[DFT (r2SCAN)] chalcopyrite ZnSnAs₂, Ge substituting for As (Ge_As), 1 in every 16 substituted: cell length a = 5.850 angstrom, lattice constant c = 11.82 angstrom, average bond length at the dopant site (4 nearest neighbors) = 2.533 angstrom, relative change in volume per atom = -0.036 %
[DFT (r2SCAN)] BaCaO₂ (Pnma, #62), Sc substituting for Ba (Sc_Ba), 1 in every 8 substituted: cell length a = 6.219 angstrom, b-axis length = 3.736 angstrom, lattice constant c = 12.09 angstrom, average bond length at the dopant site (7 nearest neighbors) = 2.677 angstrom, relative change in volume per atom = -0.335 %
[DFT (r2SCAN)] alpha-Ga₄GeO₈ (C2/m, #12): cell length a = 12.22 angstrom, b-axis length = 3.003 angstrom, lattice constant c = 9.400 angstrom, lattice angle β of the conventional cell = 125.1 deg [experiment: a = 12.169, b = 3.005, c = 9.414 Å (diffraction, on the paper's own axes)]
[DFT (r2SCAN)] Sc₁₀Ge₄N₃ (I4/mmm, #139), F substituting for N (F_N) (site 1 of 2), 1 in every 6 substituted: cell length a = 4.317 angstrom, lattice constant c = 31.57 angstrom, average bond length at the dopant site (6 nearest neighbors) = 2.238 angstrom, relative change in volume per atom = 0.512 %